Q: What does PBEsol+SOC give for GeSi7 (Cm)?
A: The computed band gap is 0.41 eV.

Task: estimate the HSE result for Na2InAlSe4 (I-4).
Answer: computed band gap 2.98 eV

Q: What does GGA-PBEsol give for Ti2CoAl3 (P4/mmm)?
A: The computed band gap is 0.00 eV.

Task: estimate the HSE06+D3 result for ScSeF (C2/m) (+2.25% biaxial strain in the (001) plane, other dimensions held).
Answer: computed band gap 2.78 eV

Task: estimate the r2SCANh result for AgHg2BS4 (I-4) (on the lattice of AgHg2BSe4).
Answer: computed band gap 0.69 eV

Task: estimate the PBEsol+DMFT result for LuNi2B2C (I4/mmm) (+1% uniaxial strain along [001]).
Answer: computed band gap 0.00 eV
In the lab, unstrained LuNi2B2C (I4/mmm) shows a band gap of 0 eV (a metal, no gap).

Q: What does HSE give for MoGe2 (Fddd) (remark: doubtful)?
A: The computed band gap is 0.21 eV.
As measured, MoGe2 (phase not stated) has a band gap of 0 eV (metallic, no gap).

Task: estimate the PBE0-1/3 result for In4Al2NSbAs4 (Pm) (+1.5% uniaxial strain along [100], other dimensions held).
Answer: computed band gap 0.79 eV

Task: estimate the HSE result for AlAsO4 (Cmmm).
Answer: computed band gap 3.53 eV

Task: estimate the HSE12s result for Sr2ScO4 (I4/mmm).
Answer: computed band gap 0.00 eV

Task: estimate the r²SCAN result for Mg2Cd3S5 (Imm2).
Answer: computed band gap 2.19 eV

Q: What does HSE give for BaCd2N2 (P-3m1)?
A: The computed band gap is 0.76 eV.

Task: estimate the HSE result for La3N2S (P-3m1).
Answer: computed band gap 0.00 eV

Q: What does TASK give for Hg2MnZnS2Se2 (Cm) (remark: not the ground state)?
A: The computed band gap is 1.02 eV.

Task: estimate the HSE result for Ni2B (I4/mcm) (-1% biaxial strain in the (001) plane).
Answer: computed band gap 0.00 eV
Experimentally, unstrained Ni2B (I4/mcm) has a band gap of 0 eV (metallic, no gap).

Q: What does TASK give for Al3PSb2 (I-4m2) (-1.5% biaxial strain in the (001) plane)?
A: The computed band gap is 1.72 eV.